At the r2SCAN+U level, FeScRuO5 in P21/c shows a mean atomic volume of 10.3 Å^3/atom.
According to r²SCAN, BaZrWN4 in P-1 has a mean atomic volume of 16.5 Å^3/atom.
At the r²SCAN level, Ca4SnBi4 in P3m1, #156 shows a mean atomic volume of 34.3 Å^3/atom.
At the r2SCAN+rVV10 level, RhNb2O7 in P1, #1 shows a mean atomic volume of 13.5 Å^3/atom.
According to r²SCAN, Ca3Sb in P-3m1, #164 has a mean atomic volume of 37.1 Å^3/atom.
According to r2SCAN+U, NaFe3Pt2O9 in P63/mcm has a mean atomic volume of 11.1 Å^3/atom.
At the HSE level, Ag2WO4 in Pnnm shows a mean atomic volume of 14.3 Å^3/atom.
At the r²SCAN level, AgCuZr2N2S2 in Pm, #6 shows a mean atomic volume of 16.7 Å^3/atom.
According to r²SCAN, BaSrCu2S3 in I4mm, #107 has a mean atomic volume of 25.3 Å^3/atom.
At the r²SCAN level, Ta5N3 in Cm, #8 shows a mean atomic volume of 12.8 Å^3/atom.
At the r2SCAN+rVV10 level, (AsF3)(BF3) in P-1, #2 shows a mean atomic volume of 14.5 Å^3/atom.
At the r²SCAN level, double perovskite La2MgSnO6 shows a mean atomic volume of 13.0 Å^3/atom.
At the r2SCAN+rVV10 level, Ni3GaAs3 in P21/m shows a mean atomic volume of 14.7 Å^3/atom.
According to r²SCAN, Ba2Bi2OSe4 in C2/m has a mean atomic volume of 31.1 Å^3/atom.
At the r²SCAN level, AlCO2N in C2/c, #15 shows a mean atomic volume of 8.4 Å^3/atom.
According to r2SCAN+rVV10, AcSbS3 in Pna2_1, #33 has a mean atomic volume of 25.1 Å^3/atom.
At the r2SCAN+U level, Cu3AlO6 in C2/m, #12 shows a mean atomic volume of 9.7 Å^3/atom.
At the r2SCAN+rVV10 level, Cr2IrSe5 in P2_1/m, #11 shows a mean atomic volume of 19.9 Å^3/atom.
According to r²SCAN, aluminum trifluoride (AlF3) in Cmcm, #63 has a mean atomic volume of 12.2 Å^3/atom. Experimentally, it has a volume of 12.36 Å³/atom (diffraction).
At the r²SCAN level, ScZrTaN4 in P4_122, #91 (no spin) shows a mean atomic volume of 13.0 Å^3/atom.
At the HSE level, BaYNiO4 in C2/m, #12 shows a mean atomic volume of 13.3 Å^3/atom.
At the r2SCAN+rVV10 level, NaInSnSb in R-3m, #166 shows a mean atomic volume of 31.9 Å^3/atom.
At the r2SCAN+rVV10 level, 2M-tungsten disulphide (no spin) shows a mean atomic volume of 18.3 Å^3/atom. In experiments on WS2 (R3m), the volume is 17.74 Å³/atom (diffraction).
According to r2SCAN+U+rVV10, CuFe(CO3)2 in P2_1/c, #14 has a mean atomic volume of 9.4 Å^3/atom.